Simulation summary

Calculations on Ni2Al5 [P63/mmc] with r2SCAN yield a density of electronic states g(E) within roughly 0.4 eV on either side of the Fermi level of 0.337 states/eV per atom.

Calculations on RuNi3Si8 [Cmmm] with PBE yield a density of electronic states g(E) within roughly 0.4 eV on either side of the Fermi level of 0.233 states/eV per atom.

Calculations on Hf3CN2 [C2/m] (ordered, space group C2/m, 50% unlike pairs) with r2SCAN yield a density of electronic states g(E) within roughly 0.4 eV on either side of the Fermi level of 0.243 states/eV per atom.

Calculations on PbSi6C7 [R3m] (biaxially strained by -1.5% in the (0001) plane) with PBEsol yield a density of electronic states g(E) within roughly 0.4 eV on either side of the Fermi level of 0.044 states/eV per atom, a ΔE vs. the undeformed cell of 8.334 meV/atom and a mean biaxial stress (tension positive) of -7.980 GPa.

With RPBE, we obtain for RuCoIr2Si8 [P2/m] (at 2.5 GPa) a density of electronic states g(E) within roughly 0.4 eV on either side of the Fermi level of 0.427 states/eV per atom.

Calculations on AuMnSb [I-4m2] with WC yield a density of electronic states g(E) within roughly 0.4 eV on either side of the Fermi level of 0.278 states/eV per atom and a maximum site-projected spin moment of 4.164 μ_B. Measurements on AuMnSb (F-43m) find an ordered moment of 4.2 μB (for Mn).

With PBEsol, we obtain for PdSb2 [Pa-3] (-3% uniaxial strain along [110]) a density of electronic states g(E) within roughly 0.4 eV on either side of the Fermi level of 0.331 states/eV per atom, a ΔE vs. the undeformed cell of 4.404 meV/atom and a uniaxial stress (tension positive) of -2.078 GPa.

Calculations on TaWMo2Si8 [I-4m2] with r2SCAN (remark: doubtful: the average over energy may be far from the value at the Fermi level itself, and can even change the other way) yield a density of electronic states g(E) within roughly 0.4 eV on either side of the Fermi level of 0.226 states/eV per atom.

Calculations on Mo4Cr4CN7 [P3m1] (+1% biaxial strain in the (0001) plane) with r2SCAN (remark: doubtful) yield a density of electronic states g(E) within roughly 0.4 eV on either side of the Fermi level of 0.579 states/eV per atom.

With r2SCAN, we obtain for CaNi4S8 [R-3m] (remark: not the ground state) a density of electronic states g(E) within roughly 0.4 eV on either side of the Fermi level of 0.374 states/eV per atom, an electron spin polarization in an energy window around EF of 46.40 % and a maximum site-projected spin moment of 1.268 μ_B.

Calculations on SrLiSn [P63/mmc] (biaxially strained by +0.5% in the (0001) plane) with TPSS (remark: doubtful) yield a density of electronic states g(E) within roughly 0.4 eV on either side of the Fermi level of 0.231 states/eV per atom.

Calculations on MnFePt2 [Pmmm] with r2SCAN yield a density of electronic states g(E) within roughly 0.4 eV on either side of the Fermi level of 0.455 states/eV per atom and a maximum site-projected spin moment of 3.947 μ_B.